Computed values

| Crystal | Space group | Case | Method | Computed smallest direct gap [eV] | observed |
|---|---|---|---|---|---|
| Cs2Pb2Cl3Br3 | Pmmm | +2.4% uniaxial strain along [010], other dimensions held | DFT-LDA | 1.427 | unstrained CsPbBr1.5Cl1.5 (alloy, Pnma): band gap 2.6 eV (diffuse reflectance) |